First-principles data

ordered MgSnAs1.5P0.5 [C2, No. 5], (11-1) surface plane | r2SCAN+rVV10 | surface energy: 0.80 J/m2
antiperovskite PtFe3N, (100) surface plane, slab: large | RPBE | adsorption energy of O by RPBE: 0.522 eV
stannite Cu2ZnSiS4 [I-42m] | r²SCAN | volume: 17.9 Å³/atom; vs experimental value: Cu2ZnSiS4 (Pmn21): volume 18.26 Å³/atom (296 K, diffraction)
Y10Ge3Si3 [P-62m] | r²SCAN | net moment: 0.00 μB/atom
Zn3Sr2O5 [Amm2, No. 38] | r²SCAN | bulk modulus: 100 GPa
BiIn7Se20 [Cm], (10-1) surface | r2SCAN+rVV10 (remark: perhaps lowered by a distortion) | surface energy: 0.24 J/m2
NbGa4Mg3Ag8F28 [P1, No. 1] | r²SCAN (remark: the magnetic order is undecided) | net moment: 0.02 μB/atom
10H-silicon carbide [P3m1, No. 156], substitutional Cu on the Si site | r2SCAN, against HSE06's band edges | defect's donor level, below the conduction-band bottom: 2.43 eV | defect's acceptor level, above the valence-band top: 1.45 eV | defect's deepest level, from the nearer band edge: 1.45 eV